Computed values

| crystal | space group | system | theory | remark | result | observed |
|---|---|---|---|---|---|---|
| KCN(010) slab | Cc, No. 9 | film thickness 6.5 Å | HSE12 | - | calculated min. direct gap 6.737 eV | - |
| Co3CuAl2(110) slab | P4mm, No. 99 | film thickness 3.9 Å | r2SCAN | - | calculated bandgap energy 0.00 eV | - |
| BaTeSe2 | P4mm, No. 99 | - | mBEEF | - | ΔHf -1.19 eV per atom | - |
| Ba2Au4Ga3Sn | P-4m2, No. 115 | neutral vacant barium site, 30-atom host supercell, chemical potentials taken from the elemental phases | SOGGA11 | doubtful: it includes the strain energy of another functional's geometry | ΔEf 3.31 eV | - |
| ordered UO2Br0.5Cl0.5 | - | 2D form | HSE06 | - | valence band maximum below the vacuum level 7.52 eV | - |
| P4N6O | Pnnm, No. 58 | arsenic at the nitrogen position (3-fold site), on 1 of 24 sublattice sites | HSE06 | - | calculated maximum gap around the Fermi energy 5.085 eV; calculated HOMO-LUMO gap 5.085 eV | - |
| Sn2NiF6 | P-3, No. 147 | 2D form, thickness 1 layer | HISS | - | me* 0.88 mₑ | - |
| MgZn2O3(010) slab | Cc, No. 9 | film thickness 14.5 Å | HISS | - | calculated bandgap energy 4.22 eV | MgZn2O3 (alloy, P63mc): band gap = 3.99 eV (film, optical transmission) |
| Cs2Cd2OSe2(010) slab | C2/m, No. 12 | film thickness 10.8 Å | r2SCAN | - | calculated min. direct gap 2.097 eV | - |
| Sn4Se4S | Cm, No. 8 | - | HSE06 | doubtful: it includes the strain energy of another functional's geometry | ΔHf -0.33 eV per atom | - |
| Sc4SbS2 | P21/m, No. 11 | chlorine at the sulfur position, on 1 of 8 sublattice sites | r2SCAN | - | a-axis lattice constant 3.822 Å; lattice constant b 12.37 Å; c-axis length 6.348 Å; ⟨d⟩ from the doped site to its 6 NNs 2.641 Å; ΔV/V (per-atom volumes) 0.173 % | - |
| ordered MgS0.25Se0.75 | Pmn21, No. 31 | chlorine at the sulfur position, on 1 of 4 sublattice sites | r2SCAN | - | a-axis lattice constant 8.400 Å; lattice constant b 7.272 Å; c-axis length 6.783 Å; ⟨d⟩ from the doped site to its 4 NNs 2.649 Å; ΔV/V (per-atom volumes) 2.176 % | - |